2H-ScCuO₂ in P6₃/mmc, #194 was studied in GGA-PBEsol, where its volume equals 12.6 Å³/atom. In the lab, ScCuO2 (P63/mmc) shows a volume of 12.79 Å³/atom (250 K, diffraction). VSb₂ in I4/mcm, #140 ((110) biaxial strain, ε = -1%) was studied in HISS, where its volume equals 19.0 Å³/atom. As measured, unstrained VSb2 (I4/mcm) has a volume of 20.18 Å³/atom (293 K, diffraction). Ge₂GaSbSe₅ in R3m, #160 was studied in rVV10, where its density of states within about 0.2 eV of the Fermi level equals 0.254 states/eV per atom. Within HISS+SOC, BaSbO₃ in R3̄, #148 (remark: without LO-TO splitting) is found to have a top optical phonon of 696 cm-1. Experimentally, BaSbO3 (breathing-distorted cubic perovskite, Fm-3m) has a highest zone-centre phonon of 672 cm⁻¹ (powder, Raman scattering). Within DFT-LDA, Pt3Ag in Cmmm is found to have an energy of formation of -0.02 eV/atom. Within HSE06 hybrid DFT, NbGa3 in I4/mmm (+1.6% uniaxial strain along [001]) is found to have a density of states within about 0.2 eV of the Fermi level of 0.103 states/eV per atom, an energy relative to the unstrained cell of 3.295 meV/atom and a uniaxial stress, positive in tension of 4.155 GPa. Within PET-MAD-S 1.6+D3(BJ) (machine-learned potential), Sr₄SeSBr₄ in C2/m, #12 is found to have a shear modulus (Hill average) of 13.20 GPa, a Young's modulus (Hill average) of 33.30 GPa, a highest zone-centre vibration of the computed cell of 217.8 cm⁻¹, an energy of mixing from Sr2SeBr2 and Sr2SBr2 in the R-3m structure of 2.664 meV/atom and a Poisson's ratio (Hill average) of 0.262. Cu₃PtGa₄ in P4/mmm, #123 was studied in DFT-LDA (remark: doubtful: it includes the strain energy of another functional's geometry), where its energy of formation equals -0.11 eV/atom.